Calculated properties

* TiO2(B) (C2/m), (110) surface, 10.7 Å film: HSE06 ionisation energy 8.32 eV; vs experimental value: TiO2 (P42/mnm): ionisation energy = 8.2 eV ((110) face)
* Li2ScInO4 (I-4m2, No. 119), (100)-oriented surface, t_film = 6.4 Å: HSE06 ionisation energy 6.04 eV
* rosiaite (PbSb2O6), (11-20)-oriented surface, t_film = 8.1 Å: r²SCAN ionisation energy 7.52 eV
* vacancy-ordered double perovskite Cs2TeCl6 (Fm-3m), (111) surface, 12.1 Å film: HSE06@PBE ionisation energy 6.56 eV
* β-Ge3N4 (P63/m, No. 176), (0001)-oriented surface, t_film = 7.7 Å: LDA ionisation energy 6.17 eV
* K3GaP2 (C2/c, No. 15), (110)-oriented surface, t_film = 21.8 Å: HSE06@PBE ionisation energy 3.98 eV
* ordered Si0.5Ge0.25Sn0.25 (P3m1, No. 156), (11-20)-oriented surface, 10.3 Å layer with hydrogen surface passivation: PBE ionisation energy 4.58 eV
* monoclinic ZrO2, (010)-oriented surface, t_film = 7.9 Å: PBE ionisation energy 3.72 eV
* NaCl, (110)-oriented surface, t_film = 15.8 Å: HSE06@PBE ionisation energy 7.28 eV; vs experimental value: NaCl (Fm-3m): ionisation energy = 8.54 eV (photoelectric threshold)
* fluorite-type SrCl2 (Fm-3m, No. 225), (111)-oriented surface, t_film = 8.0 Å: PBE ionisation energy 7.29 eV
* ordered WS1.5Se0.5 (Pm, No. 6), two-dimensional crystal, 2 layers thick: vdW-DF-cx (remark: doubtful) ionisation energy 5.04 eV
* InAl2P2As (P3m1, No. 156), (11-20)-oriented surface, t_film = 10.0 Å: r²SCAN ionisation energy 5.68 eV
* Hf2TiS6 (C2/m), sheet, 2 layers: PBE+D3(BJ) ionisation energy 6.13 eV
* In5N2As3 (R3m), (11-20) surface, 7.9 Å film: PBEsol ionisation energy 4.94 eV
* alpha-V2O5, (010)-oriented surface, t_film = 11.6 Å: PBEsol ionisation energy 6.66 eV
* zinc blende Si0.5Ge0.5 (F-43m, No. 216), (110)-oriented surface, 9.8 Å layer with hydrogen surface passivation: PBE0@PBE ionisation energy 5.18 eV
* zinc blende SnC (F-43m, No. 216), (110)-oriented surface, 5.3 Å layer with hydrogen surface passivation: PBE+D3 ionisation energy 4.69 eV
* GaAlSb2 (P-4m2), (100) surface, 15.2 Å film: PBE+D3 ionisation energy 4.62 eV
* Li2PdH4 (I4/mmm), (101) surface, 3.7 Å film: PBE ionisation energy 5.59 eV
* BeZn2S2Se (P3m1, No. 156), (11-20)-oriented surface, t_film = 5.6 Å: PBEsol ionisation energy 5.98 eV
* YOI (P4/nmm, No. 129), two-dimensional crystal, number of layers: 1: PBE+D3(BJ) ionisation energy 6.24 eV
* argutite (GeO2), (001)-oriented surface, t_film = 7.2 Å: PBEsol+D3(BJ) ionisation energy 6.96 eV
* LaSO (Cmce, No. 64), (110)-oriented surface, t_film = 5.4 Å: PBEsol+D3(BJ) ionisation energy 3.87 eV
* LiGaAsI (R3m, No. 160), (11-20)-oriented surface, t_film = 10.4 Å: PBE ionisation energy 5.01 eV
* thortveitite-type Cd2As2O7, (110)-oriented surface, t_film = 10.9 Å: r²SCAN+rVV10 ionisation energy 7.62 eV
* GeP (C2/m), sheet, 1 layer: PBEsol+D3(BJ) ionisation energy 5.61 eV
* GaCl2 (Pnna, No. 52), (001)-oriented surface, t_film = 4.7 Å: HSE06@PBE ionisation energy 7.58 eV
* matlockite-type SrFI, two-dimensional crystal, number of layers: 1: PBE+D3 ionisation energy 6.72 eV
* KHgSb (P63/mmc, No. 194), (11-20)-oriented surface, t_film = 7.2 Å: revPBE+D3(BJ) ionisation energy 3.73 eV
* ordered Ga0.4Al0.6P0.4As0.6 (R3m, No. 160), (11-20)-oriented surface, t_film = 5.9 Å: PBE ionisation energy 5.43 eV
* chalcopyrite MgSiN2, (110)-oriented surface, t_film = 8.2 Å: PBE ionisation energy 5.29 eV
* ZnSiO3 (C2/m, No. 12), (100)-oriented surface, t_film = 5.9 Å: PBEsol ionisation energy 6.88 eV